Simulation summary

r²SCAN predicts that O3SrV (Pm-3m, #221) (at the lattice parameters of SrMoO3) has a near-Fermi-level density of states (DOS, window half-width ≈ 0.2 eV) of 0.340 states/eV per atom, a spin polarization near the Fermi level of 99.99 % and a largest on-site spin moment of 1.075 μB.
PET-OMat-S (machine-learned potential) predicts that GeHf2N4 (P21/m) has a volume per atom of 14.9 Å³ per atom.
GGA-PBEsol gives MgO6V2 (C2/m, #12) a shortest V–neighbor distance in the first coordination shell of 1.635 Å and a d_max from V to its first coordination shell of 2.055 Å.
GGA-PBE predicts that Ga2O6Zn3 (R3m, #160) has a calculated band gap of 1.18 eV.
GGA-PBEsol gives akimotoite (MgO3Si) (R-3, #148) (+2% axial strain along [0001] at fixed cross-section) an E_strained − E_unstrained of 3.692 meV/atom and a uniaxial stress (tension positive) of 6.603 GPa.
MACE-MPA-0 (machine-learned potential) predicts that CHfNTi (R3m, #160) (uniaxial [0001] strain of +1.2%) has a volume per atom of 11.1 Å³ per atom.
GGA-PBE gives VMnFe4 (P63mc) (remark: doubtful) a near-Fermi-level density of states (DOS, window half-width ≈ 0.4 eV) of 1.172 states/eV per atom, a spin polarization near the Fermi level of -13.36 % and a largest on-site spin moment of 3.376 μB.
GGA-PBEsol predicts that BaSeTeZn (R3m, #160) has a calculated band gap of 0.96 eV.
PBE+D3(BJ) predicts that delta-GaSe (P63mc) (+1.5% biaxial strain in the (0001) plane) has a perpendicular strain ε⊥ along the (0001) normal of -0.921 %.
GGA-PBE predicts that AgW2 (Fmmm, #69) (uniaxial [100] strain of -1.5%) has a d_max from W to its first coordination shell of 3.303 Å and a mean strain normal to the load axis of 0.677 %.
PET-OMat-S (machine-learned potential) predicts that Ni2PbZn (Fm-3m, #225) has a longitudinal sound speed in the polycrystalline material of 3.482 km/s, a polycrystalline transverse sound velocity of 1.216 km/s and a ΘD (elastic) of 167.4 K.
PET-MAD-S 1.6 (machine-learned potential) predicts that HfZrC2 (P4/mmm) (-3.6% uniaxial strain along [001]) has a volume per atom of 12.5 Å³ per atom.
HSE predicts that 2H-S2Sn has a calculated band gap of 2.08 eV. As measured, S2Sn (P-3m1) has a band gap of 2.1 eV (berndtite).
GGA-PBEsol predicts that As2CdO6 (P-31m, #162) (ε_biax = -0.75% in the (0001) plane) has an E_strained − E_unstrained of 1.784 meV/atom and an average in-plane stress (tensile positive) of -3.112 GPa.
PET-OMat-S+D3(BJ) (machine-learned potential) gives GaInO4Zn (R3m, #160) (ε_biax = +1.6% in the (0001) plane) a volume per atom of 12.2 Å³ per atom.
GGA-PBEsol predicts that AsGa6P5 (P-4m2, #115) (+1% axial strain along [100] at fixed cross-section) has a mean nearest-neighbor separation of 2.370 Å, a shortest As–neighbor distance in the first coordination shell of 2.425 Å and a d_max from As to its first coordination shell of 2.431 Å.
SCAN gives CSZr2 MAX phase a calculated band gap of 0.00 eV. Experimentally, CSZr2 (P63/mmc) has a band gap of 0 eV (211 MAX phase, hexagonal, metallic, no gap).
rev-vdW-DF2 gives an ultrathin sheet of ordered Mo0.75W0.25Se2 a CBM depth below vacuum of 5.29 eV.
GGA-PBE predicts that In2GaAlSb4 (Fmm2) has an energy per atom referenced to the Pm atomic arrangement of -0.749 meV/atom.
RPBE predicts that Fe (I4/mmm, #139) has a net spin moment of 0.00 μ_B/atom. Measurements on Fe (bct, I4/mmm) find a saturation moment per atom of 2.2 μB (40 K, 0.8 nm film on MgO(001), Au capped, polarised neutron reflection).
LDA (VWN) gives PtSi4Ti3 (Pm, #6) a near-Fermi-level density of states (DOS, window half-width ≈ 0.2 eV) of 0.642 states/eV per atom.
SevenNet-l3i5 (machine-learned potential) predicts that Co3Ga2Sn2 (Cm, #8) has a bulk modulus B0 of 124 GPa.
MEAM (force field) predicts that MnFe2 (P-3m1) (remark: without LO-TO splitting) has a highest-frequency Γ mode without LO–TO splitting of 225 cm-1.
GW (G₀W₀@PBE) gives Li2NbTaO6 (R-3) a calculated band gap of 4.03 eV.